First-principles data

Within r2SCAN+rVV10, CsNa2PrSb2O6 (P-3, No. 147) is found to have a rigidity modulus of 22.5 GPa and an E of 55.2 GPa.

monoclinic BiBO$_3$ (P2$_1$/c) was studied in G₀W₀@r2SCAN (with r2SCAN's spin-orbit coupling added), where its calculated direct QP gap (G₀W₀+SOC) equals 4.73 eV and its calculated direct QP gap minus fundamental QP gap (G_0W_0, SOC included) equals 0.11 eV.

In the lab, CuAlO2 (R-3m) shows a density of 5.104 g/cm³ (rhombohedral, X-ray). delafossite CuAlO$_2$ (R$\bar{3}$m) was studied in DFT-r2SCAN, where its ρ$_{calc}$ equals 5.14 g/cm3, its energy above the lowest-energy combination of other phases equals -27 meV atom⁻¹ and its cohesive energy of the solid equals 5.58 eV/atom.

the (1 1 2) orthorhombic Sc$_6$Ni$_2$Rh surface (Immm) (no spin) was studied in DFT-r2SCAN, where its E$_{surf}$ equals 1.50 J m-2.

Within DFT-r2SCAN, TaMnPt6 (P4/mmm) is found to have a K$_0$ of 249 GPa.

As measured, YCuTe2 (low-temperature trigonal, P-3m1) has a band gap of 0.6 eV (ceramic). Within DFT-HSE06, trigonal YCuTe$_2$ (P3m1) is found to have a calculated energy band gap of 1.19 eV.

Within derived from r2SCAN and from AFQMC on cohesion (with the RPA's size correction), BeZnSi2P4 (I-4) is found to have a volume-normalised AFQMC cohesive energy of 0.2239 eV/Å³.

ilmenite CdSnO$_3$ (R$\bar{3}$) was studied in DFT-r2SCAN, where its magnetic moment per atom equals 0.00 μB per atom.

Within DFT-r2SCAN, tetragonal K$_2$NiH$_5$ (P4/mmm) is found to have a dominant Raman peak position (shifts > 50 cm⁻¹) of 1924 cm^-1, a Raman scattering efficiency of the strongest peak above 50 cm⁻¹ of 335.0 10⁻⁹ per cm and steradian, a total Raman scattering efficiency above 50 cm⁻¹ (excluding LO modes) of 912.3 10⁻⁹ per cm and steradian, a fraction of the total integrated Raman intensity in the strongest peak of 37 % and a maximum phonon frequency ω$_{max}$ at the Gamma point (no NAC) of 1977 cm^-1.

tetragonal FeAu$_3$ (P4/mmm) was studied in PBEsol+DMFT at 600 K with a fixed double counting, paramagnetic, where its calculated paramagnetic-phase band gap from dynamical mean-field theory equals 0.0 eV, its largest instantaneous local magnetic moment along one axis from DMFT equals 2.91 μ_B and its DMFT local moment m$_{loc}$ on long timescales equals 2.84 μ_B.

the (0001) hexagonal Mn$_3$Ga surface was studied in DFT-r2SCAN, where its E$_{surf}$ equals 1.39 J m-2.

The (110) surface of NdFe4Al8 (I4/mmm) was studied in DFT-r2SCAN, where its E$_{surf}$ equals 1.88 J m-2.

tetragonal HgSnBi$_2$ (P4/mmm) was studied in r2SCAN+rVV10, where its ρ$_{calc}$ equals 9.90 g/cm3, its energy above the lowest-energy combination of other phases equals 89 meV atom⁻¹, its cohesive energy of the solid equals 2.24 eV/atom and its DOS(E$_F$) equals 0.50 per eV per atom.

Ca3Si2P4 (P21/c) was studied in DFT-r2SCAN, where its K$_0$ equals 62 GPa.

MoZn6 (Fm-3m) was studied in DFT-r2SCAN, where its mean atomic volume equals 15.8 Å³/atom.

Experimentally, AgF (Fm-3m) has a cohesive energy of 136 kcal/mol (six-coordinate structure). zinc-blende AgF was studied in AFQMC on cohesion (with the RPA's size correction), where its auxiliary-field QMC cohesive energy E$_{coh}$ equals 2.85 eV/atom and its correlation share of E$_{coh}$ equals 38.7 %.

Measurements on MnIrSi (Pnma) find an ordered moment of 3.8 μB (for Mn, non-collinear cycloidal magnetic structure, neutron scattering). Within DFT-r2SCAN, orthorhombic MnIrSi (Pnma) is found to have a maximum on-site magnetic moment of 3.86 μ_B, a saturation magnetization of 0.00 T, a spin polarization ratio at the Fermi energy (absolute value) of 0.00 % and a min(E$_{non}$-FM) − E$_{FM}$ of -25 meV per magnetic atom.

the (0001) trigonal SrAlIO$_6$ surface (P312) was studied in DFT-r2SCAN (remark: may be polar), where its E$_{surf}$ equals 2.40 J m-2.

cubic Co$_6$Sn$_2$B (Fm$\bar{3}$m) was studied in r2SCAN, Reuss's bound at 300 K, where its Reuss bulk modulus K$_R$ at 300 K (r2SCAN) equals 154.4 GPa.

Within DFT-r2SCAN, monoclinic Cr$_3$Ir$_7$ (C2/m) is found to have a mean atomic volume of 13.8 Å³/atom.

Within DFT-r2SCAN, the (02$\bar{2}$1) rhombohedral Mg$_2$CoCr$_3$S$_8$ surface (R$\bar{3}$m) (remark: may be polar) is found to have an E$_{surf}$ of 0.88 J m-2.

Within DFT-HSE06, monoclinic LiLa(CN$_2$)$_2$ (P2$_1$/m) is found to have a calculated E$_g$ (direct) of 4.37 eV.

Within DFT-r2SCAN, perovskite PrVO$_3$ is found to have a stabilisation energy of the lowest-energy order found (collinear or non-collinear) with respect to the candidate's own magnetic order of 0.0 meV per magnetic atom, a noncollinear stabilization energy with the crystal structure held fixed of 0.0 meV per magnetic atom, an energy gain of noncollinear order over the lowest collinear state of 0.0 meV per magnetic atom and a stabilisation energy of non-coplanar magnetic order with respect to the lowest-energy planar or collinear order of 0.0 meV per magnetic atom.

Within DFT-r2SCAN, the (001) surface of Dy4Mg3Co2 (P2/m) is found to have an E$_{surf}$ of 0.89 J m-2.

Within DFT-r2SCAN, the (114) surface of CaBeO2 (I-42d) is found to have an E$_{surf}$ of 0.87 J m-2.

orthorhombic Cs$_2$SiP$_2$ (Ibam) was studied in DFT-r2SCAN, where its ΔH$_f$ equals -0.62 eV/atom.

orthorhombic KFeAlH$_6$ (Imma) was studied in DFT-r2SCAN (remark: the crystal is unstable), where its mean reaction energy for full H$_2$ release equals 0.24 eV per molecule.

Within DFT-r2SCAN, hexagonal V$_2$IrC (P6$_3$/mmc) is found to have a mean atomic volume of 11.4 Å³/atom.

Within the RPA on a second structure type (on r2SCAN's orbitals), chalcopyrite ZnGeP2 (I-42d) is found to have an E$_{rel}$ (α-NaFeO$_2$ type, RPA) of 414 meV atom⁻¹ and an absolute value of the energy difference ΔE with respect to the α-NaFeO$_2$ structure type in the random-phase approximation of 414 meV atom⁻¹.

tetragonal LiAu$_2$Cd (I$\bar{4}$m2) was studied in DFT-r2SCAN, where its ρ$_{calc}$ equals 12.46 g/cm3, its energy above the lowest-energy combination of other phases equals -24 meV atom⁻¹, its cohesive energy of the solid equals 2.77 eV/atom and its DOS(E$_F$) equals 0.25 per eV per atom.

Ni4GeB (P-1) (no spin) was studied in DFT-r2SCAN, where its mean atomic volume equals 10.2 Å³/atom.

the (1 1 0) D022 TiAl$_3$ surface was studied in DFT-r2SCAN, where its E$_{surf}$ equals 1.88 J m-2.